Calculated properties

Crystal & Symmetry & System & Functional & Remark & Result & lab value \\
\hline
Sr2BiInO6 & P21/c & at 600 K & r²SCAN & - & lattice thermal conductivity along the a axis 1.9 W/m-K; LTC along the b-axis 1.9 W/m-K; lattice thermal conductivity along [001] 2.0 W/m-K & - \\
Ba2HfTiN4 & P4mm & at 600 K & r²SCAN & - & lattice thermal conductivity along the a axis 3.8 W/m-K; LTC along the b-axis 3.8 W/m-K; lattice thermal conductivity along [001] 2.4 W/m-K & - \\
Ti₂MnMgO₆ & R3, rhombohedral & at 600 kelvin & r2SCAN+U & - & κ_L 4.2 W/m-K; k_L (no isotope scattering) 4.3 W/m-K; phonon thermal conductivity for a grain size of 100 nm 3.4 W/m-K; lattice thermal diffusivity 1.2 mm²/s; constant-volume heat capacity 3.62 MJ/(m³ K); anharmonic phonon linewidth as a percentage of phonon frequency (weighted by heat capacity) 5.0 & - \\
FePO₄·H₂O & C2/c, monoclinic & at 300 kelvin & r2SCAN+U & - & κ_L 5.8 W/m-K; k_L (no isotope scattering) 5.8 W/m-K; phonon thermal conductivity for a grain size of 100 nm 4.4 W/m-K; lattice thermal diffusivity 2.5 mm²/s; constant-volume heat capacity 2.36 MJ/(m³ K); anharmonic phonon linewidth as a percentage of phonon frequency (weighted by heat capacity) 2.2 & - \\
1T-titanium ditelluride & - & at 600 kelvin & r2SCAN+rVV10 & metallic, and in good metals electrons carry most of the heat; by r2SCAN, their part is 8.3 W/(m K) at 300 K; the lattice part leaves out scattering by electrons, so may be too high & lattice thermal conductivity along the a axis 5.6 W/m-K; LTC along the b-axis 5.6 W/m-K; lattice thermal conductivity along [001] 0.90 W/m-K & - \\
GaAl3N4 & Pm & at 300 K & r²SCAN & - & κ_L 140 W/m-K; k_L (no isotope scattering) 150 W/m-K; phonon thermal conductivity for a grain size of 100 nm 42 W/m-K; lattice thermal diffusivity 59 mm²/s; constant-volume heat capacity 2.43 MJ/(m³ K); anharmonic phonon linewidth as a percentage of phonon frequency (weighted by heat capacity) 0.25 & - \\
SnHf₃O₈ & P2, monoclinic & at 600 kelvin & r²SCAN & - & lattice thermal conductivity along the a axis 6.2 W/m-K; LTC along the b-axis 4.2 W/m-K; lattice thermal conductivity along [001] 6.2 W/m-K & - \\
Li₂WO₆Te & P2₁/c, monoclinic & at 300 kelvin & r²SCAN & - & lattice thermal conductivity along the a axis 2.6 W/m-K; LTC along the b-axis 1.8 W/m-K; lattice thermal conductivity along [001] 2.1 W/m-K & - \\
cadmium(II) oxide & P6₃/mmc, hexagonal & at 300 kelvin & r²SCAN & - & lattice thermal conductivity along the a axis 12 W/m-K; LTC along the b-axis 12 W/m-K; lattice thermal conductivity along [001] 21 W/m-K & - \\
stannite copper zinc tin sulfide & - & at 300 kelvin & r²SCAN & - & κ_L 9.8 W/m-K; k_L (no isotope scattering) 9.9 W/m-K; phonon thermal conductivity for a grain size of 100 nm 4.1 W/m-K; lattice thermal diffusivity 5.1 mm²/s; constant-volume heat capacity 1.91 MJ/(m³ K); anharmonic phonon linewidth as a percentage of phonon frequency (weighted by heat capacity) 2.0 & thermal conductivity 3 W/(m K) (300 K, measured total conductivity of a poor electrical conductor) \\
Al₃NaRb₂F₁₂ & P2₁/m, monoclinic & at 300 kelvin & r²SCAN & - & lattice thermal conductivity along the a axis 1.1 W/m-K; LTC along the b-axis 1.9 W/m-K; lattice thermal conductivity along [001] 1.5 W/m-K & - \\
SnCa₂O₂S₂ & C2/m, monoclinic & at 600 kelvin & r²SCAN & - & lattice thermal conductivity along the a axis 1.8 W/m-K; LTC along the b-axis 2.4 W/m-K; lattice thermal conductivity along [001] 1.7 W/m-K & - \\